Hf2ZrSnS8 (hafnium zirconium tin sulfide) [R3m, #160] by SevenNet-l3i5 (machine-learned potential) => Hill shear modulus 23.56 GPa, E_Hill 62.88 GPa, elastic constant C11 124.4 GPa, elastic constant C12 54.98 GPa, elastic constant C13 53.63 GPa, elastic constant C33 56.86 GPa
NbSiC2 [P3m1, #156] by PET-OMAD-S (machine-learned potential) => Hill shear modulus 71.17 GPa, E_Hill 190.4 GPa, elastic constant C11 323.4 GPa, elastic constant C12 113.5 GPa, elastic constant C13 127.2 GPa, elastic constant C33 387.5 GPa
ordered Ba0.5Sr0.5TiO3 [Fm-3m, #225] by r²SCAN+rVV10 => Hill shear modulus 123.1 GPa, E_Hill 303.3 GPa, elastic constant C11 341.9 GPa, elastic constant C12 112.2 GPa, elastic constant C44 128.8 GPa
Li2NbAsO6 [R3] by MACE-MPA-0 (machine-learned potential) => Hill shear modulus 30.61 GPa, E_Hill 80.75 GPa, elastic constant C11 196.4 GPa, elastic constant C12 90.78 GPa, elastic constant C13 16.25 GPa, elastic constant C33 99.69 GPa
SnGeBi4Se8 [C2/m] by DFT (LDA) => Hill shear modulus 30.70 GPa, E_Hill 75.91 GPa, Poisson's ratio (Voigt–Reuss–Hill average) 0.236
YNbInC (yttrium niobium indium carbide) [P6_3mc, #186] by SevenNet-0 (machine-learned potential) => Hill shear modulus 36.29 GPa, E_Hill 97.86 GPa, elastic constant C11 144.2 GPa, elastic constant C12 70.25 GPa, elastic constant C13 92.21 GPa, elastic constant C33 189.6 GPa
GdYbAl2O6 (gadolinium ytterbium aluminum oxide) [P-3m1, #164] by MACE-MPA-0 (machine-learned potential) => Hill shear modulus 55.27 GPa, E_Hill 146.1 GPa, elastic constant C11 175.6 GPa, elastic constant C12 96.84 GPa, elastic constant C13 112.1 GPa, elastic constant C33 274.7 GPa
ordered ZnS0.625Se0.375 [P3m1, #156] by PET-MAD-S 1.6 (machine-learned potential) => Hill shear modulus 32.10 GPa, E_Hill 83.41 GPa, elastic constant C11 114.5 GPa, elastic constant C12 51.40 GPa, elastic constant C13 39.97 GPa, elastic constant C33 131.9 GPa
cadmium germanium nitride [R3m, #160] by PET-OMAD-S (machine-learned potential) => Hill shear modulus 48.10 GPa, E_Hill 128.2 GPa, elastic constant C11 176.2 GPa, elastic constant C12 79.57 GPa, elastic constant C13 92.00 GPa, elastic constant C33 306.8 GPa
ScLuO3 (scandium lutetium oxide) [P2_1/m, #11] by DFT (PBEsol) => Hill shear modulus 47.53 GPa, E_Hill 128.9 GPa, Poisson's ratio (Voigt–Reuss–Hill average) 0.356, aggregate compressional wave velocity VP 5.309 km s⁻¹, S-wave velocity of the polycrystalline material 2.510 km s⁻¹
bromargyrite (silver bromide) by DFT (PBEsol) => Hill shear modulus 10.45 GPa, E_Hill 29.40 GPa, elastic constant C11 78.30 GPa, elastic constant C12 39.50 GPa, elastic constant C44 6.72 GPa [experiment: shear modulus 8.8 GPa, Young's modulus 25.3 GPa, C11 56.3 GPa (cubic, single crystal, 298 K), C12 33 GPa (single crystal, 293 K, ultrasonic), C44 7.28 GPa (rock salt, single crystal)]
ordered GaTe0.25Se0.25S0.5 [P3m1, #156] by PET-MAD-S 1.6+D3(BJ) (machine-learned potential) => Hill shear modulus 20.69 GPa, E_Hill 51.28 GPa, elastic constant C11 97.50 GPa, elastic constant C12 25.67 GPa, elastic constant C13 10.87 GPa, elastic constant C33 39.12 GPa
BaSrTiNbO6 [F-43m] by SevenNet-l3i5 (machine-learned potential) => Hill shear modulus 80.24 GPa, E_Hill 205.9 GPa, Poisson's ratio (Voigt–Reuss–Hill average) 0.283, aggregate compressional wave velocity VP 6.797 km s⁻¹, S-wave velocity of the polycrystalline material 3.740 km s⁻¹, Debye temperature from elastic constants 523.0 K
antifluorite magnesium silicide by DFT (PBE) => Hill shear modulus 45.61 GPa, E_Hill 106.9 GPa, elastic constant C11 116.5 GPa, elastic constant C12 23.29 GPa, elastic constant C44 44.95 GPa [experiment: shear modulus 47.6 GPa (Voigt average from measured stiffnesses), Young's modulus 117 GPa, C11 121 GPa, C12 22 GPa, C44 46.4 GPa (sound velocities)]
ordered PtNiGe0.75Si1.25 [Pm, #6] by MACE-MPA-0 (machine-learned potential) => Hill shear modulus 62.42 GPa, E_Hill 164.9 GPa, Poisson's ratio (Voigt–Reuss–Hill average) 0.321, aggregate compressional wave velocity VP 4.884 km s⁻¹, S-wave velocity of the polycrystalline material 2.506 km s⁻¹, Debye temperature from elastic constants 344.0 K
Ca2H3NO6 [P-62m] by DFT (r2SCAN) (remark: doubtful: the cell is unstable against strain in DFT) => Hill shear modulus 17.29 GPa, E_Hill 48.03 GPa, elastic constant C11 118.6 GPa, elastic constant C12 63.49 GPa, elastic constant C13 36.71 GPa, elastic constant C33 137.5 GPa